compound & space group & case & lab value & theory & remark & result \\
\hline
W2RuAl5 & P4/mmm & - & - & LDA & - & density of states within about 0.2 eV of the Fermi level 0.562 states/eV per atom \\
CoCuGa2 & Fm-3m & - & - & PBEsol & - & density of states within about 0.2 eV of the Fermi level 0.521 states/eV per atom; mean Fermi velocity 5.708 10⁵ m/s; shear modulus (Hill average) 40.22 GPa; Young's modulus (Hill average) 111.4 GPa; elastic constant C11 176.4 GPa; elastic constant C12 154.4 GPa \\
Mo2RuCu & P4mm & in the Ti2RuCu lattice & - & PBEsol & - & density of states within about 0.2 eV of the Fermi level 1.046 states/eV per atom; mean Fermi velocity 2.499 10⁵ m/s; Drude plasma energy (mean over directions) 4.066 eV; Drude plasma energy (in the basal plane) 4.028 eV; Drude plasma energy (along c) 4.141 eV; resistivity times mean free path, ρλ (mean over directions) 9.750 10⁻¹⁶ Ω m² \\
Hf2MoC2N & I4mm & - & - & rev-vdW-DF2 & - & density of states within about 0.2 eV of the Fermi level 0.352 states/eV per atom \\
ZrMoN & P3m1 & - & - & PBE & - & density of states within about 0.2 eV of the Fermi level 0.317 states/eV per atom; mean Fermi velocity 5.632 10⁵ m/s \\
sodium (Na) & Im-3m & at p = 6 GPa & Na (Im-3m) at ambient pressure: shear modulus 2.53 GPa, Young's modulus 3.9 GPa (polycrystal, 295 K, nanoindentation), C11 7 GPa (single crystal, 300 K); Na (bcc, Im-3m) at ambient pressure: C12 6.2 GPa (298 K) & LDA & - & density of states within about 0.2 eV of the Fermi level 0.358 states/eV per atom; mean Fermi velocity 11.78 10⁵ m/s; shear modulus (Hill average) 5.92 GPa; Young's modulus (Hill average) 16.63 GPa; elastic constant C11 31.40 GPa; elastic constant C12 27.83 GPa \\
SbIn & Pm-3m & in the RhIn lattice & - & LAK & doubtful & density of states within about 0.2 eV of the Fermi level 0.365 states/eV per atom \\
hcp cadmium & P63/mmc & - & - & revPBE+D3(BJ) & - & density of states within about 0.2 eV of the Fermi level 0.246 states/eV per atom; mean Fermi velocity 13.13 10⁵ m/s; Drude plasma energy (mean over directions) 8.019 eV; Drude plasma energy (in the basal plane) 7.615 eV; Drude plasma energy (along c) 8.770 eV; resistivity times mean free path, ρλ (mean over directions) 11.95 10⁻¹⁶ Ω m² \\
Cu3Au-type PtCu3 & - & uniaxially strained by -1.2% along [001] & - & LDA & - & density of states within about 0.2 eV of the Fermi level 0.456 states/eV per atom; mean Fermi velocity 5.059 10⁵ m/s; energy relative to the unstrained cell 0.822 meV/atom \\
hcp Mg & P63/mmc & - & - & AM05 & - & density of states within about 0.2 eV of the Fermi level 0.411 states/eV per atom; mean Fermi velocity 9.813 10⁵ m/s \\
W3Nb & Pm-3m & - & - & PBE & - & density of states within about 0.2 eV of the Fermi level 1.476 states/eV per atom; mean Fermi velocity 3.416 10⁵ m/s \\
AgCuAl2 & P-6m2 & - & - & r²SCAN & - & density of states within about 0.2 eV of the Fermi level 0.227 states/eV per atom; mean Fermi velocity 8.916 10⁵ m/s \\
CoCuIn2 & Fm-3m & - & - & PBE & - & density of states within about 0.2 eV of the Fermi level 0.586 states/eV per atom; mean Fermi velocity 5.483 10⁵ m/s \\
WPdSi & F-43m & - & - & r²SCAN & - & density of states within about 0.2 eV of the Fermi level 1.671 states/eV per atom; mean Fermi velocity 2.358 10⁵ m/s \\
Ni3Y2S2 & R-3m & - & - & r²SCAN & doubtful & density of states within about 0.2 eV of the Fermi level 0.317 states/eV per atom \\
rock-salt TaC & Fm-3m & - & - & LDA+SOC & - & density of states within about 0.2 eV of the Fermi level 0.319 states/eV per atom; mean Fermi velocity 9.342 10⁵ m/s \\
rocksalt lanthanum monosulfide & Fm-3m & ε_biax = +1% in the (001) plane & - & PBE+D3(BJ) & - & density of states within about 0.2 eV of the Fermi level 0.580 states/eV per atom; mean Fermi velocity 6.820 10⁵ m/s; energy relative to the unstrained cell 3.238 meV/atom; mean in-plane stress, positive in tension 2.223 GPa \\
tetragonal titanium hydride & - & shear strain of +2.25% between the [001] and [110] directions & - & PBEsol & - & density of states within about 0.2 eV of the Fermi level 0.371 states/eV per atom; mean Fermi velocity 2.496 10⁵ m/s; Drude plasma energy (mean over directions) 3.137 eV; resistivity times mean free path, ρλ (mean over directions) 15.66 10⁻¹⁶ Ω m²; energy relative to the unstrained cell 0.165 meV/atom; shear stress 0.441 GPa \\
δ′-LiAl3 & Pm-3m & in the ScAl3 lattice & - & PBE & - & density of states within about 0.2 eV of the Fermi level 0.339 states/eV per atom; mean Fermi velocity 11.50 10⁵ m/s \\
HfTi3N2 & Amm2 & - & - & r²SCAN & - & density of states within about 0.2 eV of the Fermi level 0.437 states/eV per atom; shear modulus (Hill average) 115.0 GPa; Young's modulus (Hill average) 291.8 GPa; Drude plasma energy (mean over directions) 3.769 eV; resistivity times mean free path, ρλ (mean over directions) 14.05 10⁻¹⁶ Ω m²; Poisson's ratio (Hill average) 0.269 \\
titanium aluminide (TiAl) & I41/amd & - & - & LDA & doubtful: the average over energy may be far from the value at the Fermi level itself, and can even change the other way & density of states within about 0.2 eV of the Fermi level 0.614 states/eV per atom \\
NbSiAs & P4/nmm & ε_biax = -2% in the (001) plane & - & PBEsol & - & density of states within about 0.2 eV of the Fermi level 0.207 states/eV per atom; Drude plasma energy (mean over directions) 2.101 eV; Drude plasma energy (in the basal plane) 2.232 eV; Drude plasma energy (along c) 1.810 eV; resistivity times mean free path, ρλ (mean over directions) 49.98 10⁻¹⁶ Ω m²; resistivity times mean free path, ρλ (in the basal plane) 42.62 10⁻¹⁶ Ω m² \\
NaCl-type hafnium carbide & - & - & - & RPBE+SOC & - & density of states within about 0.2 eV of the Fermi level 0.134 states/eV per atom \\
Sc3InB & Pm-3m & in the Sc3InN lattice & - & PBEsol & - & density of states within about 0.2 eV of the Fermi level 0.933 states/eV per atom; Drude plasma energy (mean over directions) 2.917 eV; resistivity times mean free path, ρλ (mean over directions) 14.68 10⁻¹⁶ Ω m² \\